First-principles data

DFT (PBE) run on Ti-Ir-Co-Al compound TiIrCoAl in P4mm (remark: doubtful) finished: total magnetic moment per atom = 0.26 μB per atom
r2SCAN meta-GGA run on V-Co compound V3Co in Pm-3n, cell parameters taken from V3Ir finished: total magnetic moment per atom = 0.04 μB per atom
r2SCAN meta-GGA run on nickel(II) telluride in P63/mmc, cell parameters taken from PdTe finished: total magnetic moment per atom = 0.08 μB per atom
AM05 run on Ta-Co-Al compound TaCo2Al in P4/mmm, cell parameters taken from TaRu2Al finished: total magnetic moment per atom = 0.45 μB per atom; vs measured: unstrained TaCo2Al (Fm-3m): saturation moment per atom 0.375 μB
DFT (PBEsol) run on ZrVGe2 (zirconium vanadium germanide) in P4/mmm finished: total magnetic moment per atom = 0.12 μB per atom
r2SCAN meta-GGA run on NiCl (nickel chloride) in Fm-3m finished: total magnetic moment per atom = 0.50 μB per atom
DFT-LDA run on CsCl-type FeTi, cell parameters taken from TiRu finished: total magnetic moment per atom = 0.00 μB per atom
BLYP run on Mo-Ag compound MoAg2 in Immm, cell parameters taken from MoPt2 finished: total magnetic moment per atom = 0.17 μB per atom
DFT (PBEsol) run on V-Sn compound V3Sn in Pm-3n, cell parameters taken from V3Ge finished: total magnetic moment per atom = 0.00 μB per atom
revPBE run on Ag-Cu-Ru compound Ag2CuRu in P3m1, cell parameters taken from Ag2CuAl (remark: doubtful) finished: total magnetic moment per atom = 0.17 μB per atom
DFT (PBEsol) run on VMoSi in F-43m, on the lattice of VCoSi finished: total magnetic moment per atom = 0.32 μB per atom
AM05 run on Lu-Ni-Sn compound LuNi2Sn in Fm-3m, cell parameters taken from LuPd2Sn finished: total magnetic moment per atom = 0.00 μB per atom
r2SCAN meta-GGA run on HfVGe2 in P4/mmm (remark: not the ground state) finished: total magnetic moment per atom = 0.31 μB per atom
DFT (PBEsol) run on Heusler GaNi2Hf, cell parameters taken from TaNi2Ga finished: total magnetic moment per atom = 0.00 μB per atom
PBEsol+D3(BJ) run on CuZn2O3 (copper zinc oxide) in I4/mmm finished: total magnetic moment per atom = 0.00 μB per atom
DFT (PBEsol) run on Ag-Rh compound Ag3Rh in P-6m2, cell parameters taken from Ru3Rh (remark: doubtful) finished: total magnetic moment per atom = 0.05 μB per atom
DFT (PBEsol) run on Nb-Ni compound NbNi3 in I4/mmm, cell parameters taken from NbGa3 finished: total magnetic moment per atom = 0.00 μB per atom
vdW-DF2 run on Ta-Co compound TaCo3 in Pm-3m, cell parameters taken from TaIr3 finished: total magnetic moment per atom = 0.45 μB per atom
PW91 run on nickel monoaluminide in P4/mmm, cell parameters taken from TiAl finished: total magnetic moment per atom = 0.00 μB per atom
DFT (PBEsol) run on Ti3Ni2 in P-3m1, on the lattice of Al3Ni2 finished: total magnetic moment per atom = 0.24 μB per atom
r2SCAN meta-GGA run on WRhCo2 in P4/mmm finished: total magnetic moment per atom = 0.25 μB per atom
DFT (PBEsol) run on Ni-Cu-Pt compound NiCu2Pt in F-43m finished: total magnetic moment per atom = 0.12 μB per atom
AM05 run on FeAg3 in Pm-3m (remark: not the ground state) finished: total magnetic moment per atom = 0.75 μB per atom
DFT (PBEsol) run on RuAgCu2 in I-4m2 finished: total magnetic moment per atom = 0.20 μB per atom
DFT-LDA run on RuTiCN in P4/mmm, cell parameters taken from TiHfCN finished: total magnetic moment per atom = 0.15 μB per atom
DFT-LDA run on CdCo2Ge (cadmium cobalt germanide) in Fm-3m finished: total magnetic moment per atom = 0.00 μB per atom
DFT-LDA run on β-NiZn in Pm-3m, on the lattice of NiAl finished: total magnetic moment per atom = 0.00 μB per atom
SCAN run on HfNiGe in F-43m, on the lattice of HfNiSn finished: total magnetic moment per atom = 0.00 μB per atom
DFT (PBE) run on Hf-Ni compound HfNi2 in Fd-3m, cell parameters taken from HfW2 finished: total magnetic moment per atom = 0.00 μB per atom
DFT-LDA run on K2CuBr4 (potassium copper bromide) in P4/mmm, cell parameters taken from K2PdBr4 finished: total magnetic moment per atom = 0.00 μB per atom
DFT-LDA run on Ni-Ag-Al compound NiAg2Al in F-43m, cell parameters taken from NiCu2Al finished: total magnetic moment per atom = 0.00 μB per atom
DFT (PBE) run on Ni-Ag-Rh compound NiAgRh2 in I4/mmm finished: total magnetic moment per atom = 0.39 μB per atom